{"compound": "InGaZnO4 in the amorphous state", "system": "In atom (with a share of the trapped electrons; neighbours O at 2.11, 2.15 and 2.18 Å; nearest metal In at 2.84 Å; 1.31 Å from the defect) at an O vacancy (charge 0; the missing O was bonded to 3 In and 1 Zn; nearest metals In at 1.3 Å, In at 2.1 Å, Zn at 2.2 Å, In at 2.9 Å and Ga at 3.0 Å)", "method": "LAK on r²SCAN geometries", "remark": "such values missed their lab check, which had only other elements; a learned potential made the glass; the sign means little, as η is near 1", "C_Q(¹¹⁵In) [MHz]": 169, "quadrupolar asymmetry parameter η_Q": 0.68}
{"compound": "the reaction Ta(N(CH3)2)2N* → Ta(N(CH3)2)N* + N(CH3)2* on N-terminated ε-TaN(10-11)", "method": "rev-vdW-DF2", "remark": "this method puts whole depositions too far uphill", "Δ_rE for separately adsorbed species [eV]": 0.36}
{"compound": "polar orthorhombic (Pca21) Hf0.5Zr0.5O2 with Gd on 3.12% of the cation sites and F on 1.56% of the anion sites", "system": "zero external stress, random alloy modelled by one Zr16Hf15GdO63F SQS", "method": "DFT-HSE06", "remark": "not checked against measurements", "bulk modulus K (VRH) [GPa]": 211, "G_VRH [GPa]": 111}
{"compound": "MoIr3", "space_group": "P63/mmc", "system": "r2SCAN structure", "method": "PBEsol + Boltzmann transport with a constant mean free path", "remark": "the same calculation in r2SCAN missed its lab check; a component's sign depends on the scattering that is assumed", "ordinary low-field Hall coefficient R_H for B ∥ a at 295 K (negative for electrons) [×10⁻¹⁰ m³/C]": -0.245, "ordinary weak-field Hall coefficient at 295 K with the field along the c axis (negative for electron-like carriers) [×10⁻¹⁰ m³/C]": 1.88, "low-field ordinary Hall constant at 295 K, averaged over field directions (positive if hole-like) [×10⁻¹⁰ m³/C]": 0.464}
{"compound": "gaseous ZrHF", "system": "name: fluorohydridozirconium", "method": "ωB97X-D3(BJ)", "Zr–H distance [Å]": 1.874, "Zr–F distance [Å]": 1.904, "∠F–Zr–H [deg]": 121}
{"compound": "adsorbate-free Rh (111) facet", "system": "C atom (bonded to 3 H and N; one of 8 alike) of intact adsorbed Sn(NMe2)4, areal coverage of 1.01 per square nanometer", "method": "r²SCAN ΔSCF on r²SCAN+rVV10 geometries", "remark": "its lab check passed, but had no case like this; partly dissociated, with a bond stretched by over 18%; at best metastable, as a reacted form is lower; the hole is probably overscreened in this small cell; a charge-transfer final state, so the main line may lie higher", "E_B(C 1s) (E_F = 0, calibrated to one experimental line) [eV]": 285.17}
{"compound": "germanium", "space_group": "Fd-3m", "system": "ordered alloy formed by replacing 1 out of every 16 Ge atoms with Mg, charge-neutral Ge15Mg cell with F-43m symmetry, sheared on the (111) plane in the [11-2] direction, remaining stresses relaxed to zero", "method": "DFT-r2SCAN", "separation of the neighboring germanium atoms pulled apart most when sheared to 17.5% strain [Å]": 2.512, "separation of the neighboring germanium atoms pulled apart most when sheared to 21% strain [Å]": 2.527, "separation of the neighboring germanium atoms pulled apart most when sheared to 24.5% strain [Å]": 2.539, "separation of the neighboring germanium atoms pulled apart most when sheared to 25.8% strain [Å]": 2.545, "separation of the neighboring germanium atoms pulled apart most when sheared to 28% strain [Å]": 2.550, "separation of the neighboring germanium atoms pulled apart most when sheared to 31.5% strain [Å]": 2.560}
{"compound": "dissociative electron capture by gaseous RuOF to give RuO + F⁻", "method": "PBE0-D3(BJ)//ωB97X-D3(BJ)", "remark": "not checked against measurements; a ground state's spin is unsure", "thermodynamic threshold energy at 0 K [eV]": 1.19}
{"compound": "wurtzite zinc oxide", "space_group": "P63mc", "system": "copper–nitrogen complex (Cu(Zn)–N(O)), charge 0, spin 1, about C1 symmetry, nucleus: Zn with 1 N at 1.96 Å and 3 O at 1.97 to 2.00 Å, 3.16 Å from the atom with the most spin", "method": "r²SCAN on HSE06 geometries", "zinc-67 nuclear quadrupole coupling constant (NQCC) [MHz]": -9.74, "atomic spin population (Voronoi partitioning) [electrons]": 0.025}
{"compound": "bare (0001) face of ruthenium", "system": "reaction CCTBA → C12H9Co2O6* + H* (by C-H scission; CCTBA = dicobalt hexacarbonyl tert-butylacetylene), 1.01 nm² surface unit cell", "method": "optB88-vdW//r²SCAN+rVV10", "remark": "not checked against measurements", "ΔE_rxn (separated reactants → adsorbed products) [eV]": -6.31}
{"compound": "the aqueous equilibrium [TiO(OH)4]²⁻ + C2H2O4 ⇌ [TiO(C2O4)(OH)2]²⁻ + 2 H2O", "system": "ligand, in any protonation state: oxalate", "method": "r²SCAN-D4/SMD//B3LYP-D4 with 12 explicit outer waters", "remark": "not checked against measurements, and ωB97M-V/SMD's mean absolute error on binding constants is 1.8 log units", "logarithmic equilibrium constant log K at 25 °C": 16.3}
{"compound": "substrate-free MoS2 monolayer with sulfur vacancies on 1/16 of its top-face S sites and adsorbed XeF2", "system": "coverage 0.72 per nm², reacted: split into Xe (unbound), F (on S) and F (on Mo), 2 Xe-F bonds opened", "method": "RPBE-D3//r²SCAN+rVV10", "remark": "not checked against measurements; other products may be lower", "ΔE_ads, reactive, from the gas phase (exothermic < 0) [eV]": -3.07}
{"compound": "LuCd3", "space_group": "Cmcm", "system": "lattice parameters ordered b > a > c", "method": "DFT-r2SCAN", "length of lattice vector a [Å]": 7.135, "lattice parameter b [Å]": 10.550, "cell length c [Å]": 4.772, "experiment": "a = 7.14, b = 10.517, c = 4.771 Å (diffraction, on the paper's own axes)"}
{"compound": "gaseous HNEtMe⁺", "system": "doublet, cation of: ethylmethylamine", "method": "ωB97X-D3(BJ)", "least positive Hirshfeld (stockholder) charge carried by any one CH3 group [e]": 0.13, "Hirshfeld charge of the most positive CH3 group [e]": 0.33, "Hirshfeld group charge of CH2 [e]": 0.23, "Hirshfeld group charge of NH [e]": 0.31, "lowest net spin N_α − N_β on one CH3 group (Hirshfeld partitioning)": 0.01, "highest spin population of a single CH3 unit from Hirshfeld analysis": 0.14}
{"compound": "isolated Ru adatom on Cu(100) covered with 0.25 ML of C", "method": "DFT-PBEsol", "remark": "the same calculation in r2SCAN+rVV10 missed its lab check on metal adatoms; the adatom is metastable, as it's lower once it enters or rearranges the surface; the added element's arrangement is assumed", "adsorption energy relative to the free atom (negative = bound) [eV]": -5.504}
{"compound": "amorphous In-Ga-Zn oxide (In:Ga:Zn = 2:2:1)", "system": "O atom (bonded to 2 In and 1 Ga at 1.98 to 2.10 Å), defect-free, quenched sample 2", "method": "LAK on r²SCAN geometries", "remark": "such values missed their lab check; a learned potential made the glass", "C_Q(¹⁷O) [MHz]": 5.32}
{"compound": "hydroxylated α-cristobalite SiO2(101) with 4.9 single silanols per nm²", "system": "reaction O-ZrCl3* + NH3 → O-ZrCl2(NH2)* + HCl (co-reactant's ligand exchange; following O-H* + ZrCl4 → O-ZrCl3* + HCl; the grafted Zr is bonded to one O and one OH of the surface), surface cell area 1.63 nm²", "method": "r²SCAN+rVV10", "Zr-N bond length of the newly formed bond in the product [Å]": 2.01}
{"compound": "HfO2/SiO2 on Si0.75Ge0.25(001) strained to Si", "system": "Si atom (bonded to 4 Si at 2.38 to 2.39 Å; 1.6 Å into the Si0.75Ge0.25 from the Si0.75Ge0.25/SiO2 interface at the channel's lower face) in a stack", "method": "DFT-HSE06", "remark": "one small model of the interface; the alloy is an ordered stand-in", "net charge on Si from ground-state IAO population analysis [e]": -0.17}
{"compound": "gas-phase reaction Bi(NEtMe)3 → BiH(NEtMe)2 + MeN=CHMe", "method": "ωB97M(2)//PBE0-D3(BJ)", "remark": "not checked against measurements", "ΔrH(298 K) [kJ/mol]": 84.0}
{"compound": "Y5Si3H", "space_group": "P63/mcm", "system": "relaxed using the r2SCAN functional", "method": "DFT-PBEsol", "remark": "a lower, magnetic state may exist", "Fermi velocity averaged over the Fermi surface [×10⁵ m/s]": 2.80}
{"compound": "NiCp2 adsorbed on hydroxylated monoclinic ZrO2(-111), with 4.5 bridging OH per nm²", "system": "coverage 0.75 per nm², intact", "method": "r²SCAN+rVV10", "min. d(C–Zr), adsorbate C to surface Zr [Å]": 2.86, "largest Δr(Ni–C) upon adsorption [Å]": -0.013, "largest-magnitude change in C-C bond length on adsorption (signed) [Å]": 0.010}
{"compound": "IrAl", "space_group": "Pm-3m", "system": "freestanding 0.8-nm-diameter nanowire oriented along the [110] direction, 16 atoms/cell, cell formula Al8Ir8, 300 K, I ∥ wire axis, site-projected within atomic spheres", "method": "DFT-r2SCAN", "relative contribution of under-coordinated atoms to the ballistic conductance [%]": 99.0}
{"compound": "reaction Ti(CH3)Cp2* → Ti(CH3)(Cp)* + (Cp)* on Si-terminated C54-TiSi2(111)", "method": "optB88-vdW//rev-vdW-DF2", "remark": "this method puts whole depositions too far uphill; the surface itself rearranges", "Δ_rE for separately adsorbed species [eV]": 0.22}
{"compound": "Se vacancy near the interface of h-BN on monolayer WSe2", "system": "1.6 Å into monolayer WSe2 from interface 2, site bonded to 3 W", "method": "TASK", "remark": "one site in one model; not converged with the cell's size; the same calculation in HSE06 missed its lab check", "trap energy above the valence band of 1L WSe2, 0/-1 transition [eV]": 1.15}
{"compound": "non-crystalline In-Zn oxide of metal composition In:Zn = 5:1", "system": "O atom (bonded to 1 In and 3 Zn; 3.57 Å from the defect) at an O vacancy (charge 0; the missing O was bonded to 1 In and 2 Zn; nearest metals In at 1.7 Å, Zn at 1.7 Å, Zn at 2.6 Å, In at 3.5 Å and In at 3.6 Å)", "method": "DFT-r2SCAN", "remark": "not checked against measurements; a learned potential made the glass; with the core hole its sign may differ", "initial-state O 1s core-level binding energy shift relative to the O average in the defect-free film [eV]": -0.17, "initial-state ΔBE(O 1s) vs. the same atom without the defect [eV]": 0.11}
{"compound": "stack of MoS2, WS2 and WS2 (bottom to top) in AbA BcB CaC stacking", "system": "stacking order: bottom → top, anions: uppercase, in-plane lattices: strained to match", "method": "HSE06 on r²SCAN+rVV10 geometries", "remark": "not checked against measurements", "calculated bandgap [eV]": 1.38}
{"compound": "bare alpha-Al2O3 (0001)", "system": "O atom (in C3H5O2; bonded to C; accepting an H bond from O) of reacted EtCOOH (split into C3H5O2 (on Al) and H (on O)), areal coverage of 0.73 per square nanometer", "method": "r²SCAN+rVV10", "remark": "other products may be lower", "bond length d(O-C) [Å]": 1.24, "H···acceptor distance of the hydrogen bond accepted from O [Å]": 1.52, "vertical offset Δz from the highest non-H atom of the pre-adsorption surface [Å]": 2.3}
{"compound": "amorphous InGaZnO_x (In/Ga/Zn molar ratio 5/1/6)", "system": "In atom (with a share of the trapped electrons; neighbours O at 2.10, 2.29 and 2.31 Å; nearest metal In at 3.26 Å; 1.68 Å from the defect) at an O vacancy holding one H (charge -1; as H on metal; the missing O was bonded to 1 In, 1 Ga and 1 Zn; nearest metals In at 1.7 Å, In at 2.0 Å, In at 2.3 Å, Zn at 2.3 Å and Zn at 3.7 Å)", "method": "DFT-r2SCAN", "remark": "such values missed their lab check, which had only other elements; a learned potential made the glass; the structure isn't a minimum in HSE06; metals trap two of the electrons, and in HSE06 such forms are almost never as stable as charge +1", "C_Q(¹¹⁵In) [MHz]": -257, "quadrupolar asymmetry parameter η_Q": 0.77}
{"compound": "amorphous InGaZnO_x (In/Ga/Zn molar ratio 4/2/3)", "system": "O atom (bonded to 3 In and 1 Ga; 3.25 Å from the defect) at interstitial H (charge -1; as a hydroxyl; nearest metals Ga at 2.4 Å, Zn at 2.5 Å, Ga at 2.8 Å, Ga at 2.9 Å and In at 3.0 Å)", "method": "DFT-r2SCAN", "remark": "such values missed their lab check; a learned potential made the glass; it may ionize in a larger cell; metals trap two of the electrons, and in HSE06 such forms are almost never as stable as charge +1; includes a lasting rearrangement of the glass", "C_Q(¹⁷O) [MHz]": -2.60, "quadrupolar asymmetry parameter η_Q": 0.34}
{"compound": "amorphous InGaZnO_x (In/Ga/Zn molar ratio 1/1/4)", "system": "O atom (bonded to 1 Ga and 3 Zn at 1.82 to 2.01 Å), pristine, quenched model 3", "method": "HSE06 on r²SCAN geometries", "remark": "such values missed their lab check; a learned potential made the glass", "C_Q(¹⁷O) [MHz]": -3.07}
{"compound": "β-silicon nitride", "system": "carbon–carbon complex (C(Si)–C(Si)), charge -4, C1 but nearly Cs symmetry, local vibrational mode: the 3rd highest of 5 found about its light atoms", "method": "DFT-r2SCAN", "remark": "the structure may be metastable in r2SCAN; further local modes may be missing; may lie within the host's longitudinal optical band", "fractional contribution to the mode's kinetic energy from the defect's carbon atom nearest to carbon": 0.54, "proportion of the vibrational mode's kinetic energy carried by an N neighbour 1.43 Å away from the C of the defect (greater share of 2 such neighbours)": 0.20, "mode kinetic energy fraction on N at 1.43 Å from the defect C atom (lower value of 2 such neighbors)": 0.19, "angle of the motion from the c axis (for the defect's C nearest to C) [degrees]": 0}
{"compound": "Si0.5Ge0.5(100)-(2×1):H (1 H per dimer atom)", "system": "reaction Ge-H* + GeH4 → Ge-GeH3* + H2, 1.22 nm² surface unit cell", "method": "rev-vdW-DF2//r²SCAN+rVV10", "remark": "r2SCAN+rVV10 missed its lab check on barriers; one random arrangement of the alloy", "E_TS − E_IS, with the adsorbed state as initial state (IS) [eV]": 1.78, "energy of the transition state with respect to the separated reactants [eV]": 1.58}